Calculated properties

crystal	space group	case	functional	remark	computed energy gap [eV]	measured
face-centered cubic Cu	-	-	revPBE	-	0.0	band gap 0 eV (a metal, no gap)
orthorhombic ordered In$_{0.5}$Al$_{0.5}$P	Pmc2$_{1}$	(010) surface, slab thickness = 13.8 Å	rVV10	-	1.3	In0.5Al0.5P (zincblende random alloy, F-43m): smallest direct gap 2.6 eV (film, low-temperature optical absorption)
monoclinic PbCd$_{2}$Zn$_{3}$Se$_{6}$	Cm	-	PBE0	-	2.7	-
monoclinic NaOH	P2$_{1}$/m	-	HSE06@PBE	-	4.9	-
HfTiN2	P-6m2	(11-20) surface, 9.1 Å film	PBEsol	-	0.0	-
zircon (ZrSiO$_{4}$)	-	(110) surface, slab thickness = 9.4 Å	HSE06@PBE	-	6.4	bulk ZrSiO4 (body-centred tetragonal, I41/amd): band gap 6.5 eV (approximate experimental value)
tetragonal ordered Zr$_{0.5}$Ti$_{0.5}$O$_{2}$	I$\bar{4}$m2	(100) surface, slab thickness = 5.9 Å	HSE06	-	4.1	bulk Zr0.5Ti0.5O2 (alloy, Pbcn): band gap 3.65 eV (diffuse reflectance at room temperature)
Ga2SeS	P63mc	sheet, 2 layers	LDA	-	1.6	-
rhombohedral NiBr$_{2}$	R$\bar{3}$m	2D sheet, 2 layers thick	LDA	-	0.3	NiBr2 (R-3m): band gap 3.4 eV (film, 1 layer, 6 K, constant-current STS)
InGa2As3	I-4m2	(100) surface, 10.4 Å film	RPBE	-	0.9	-
orthorhombic YSc$_{5}$N$_{6}$	Cmmm	(010) surface, slab thickness = 6.8 Å	PBEsol	doubtful: the gap is so narrow that the bands may be crossed or inverted	0.1	-
monoclinic AlBN$_{2}$	Cm	-	PBEsol	-	2.2	-
tetragonal ScTaO$_{4}$	I$\bar{4}$m2	(100) surface, slab thickness = 3.9 Å	LDA	-	4.1	-
trigonal ordered In$_{0.5}$Ga$_{0.5}$As	P3m1	(11$\bar{2}$0) surface, slab thickness = 8.4 Å	HSE06	-	1.7	bulk In0.5Ga0.5As (alloy, F-43m): band gap 0.75 eV
rhombohedral BaHfN$_{2}$	R3m	(11$\bar{2}$0) surface, slab thickness = 5.5 Å	PBEsol	-	0.2	bulk BaHfN2 (P4/nmm): band gap 2.17 eV (polycrystal, optical absorption edge)
diamond cubic Si	Fd-3m	(001) surface, 4.1 Å film, hydrogen-capped	HSE06	-	3.1	bulk Si (Fd-3m): band gap 1.11 eV (300 K)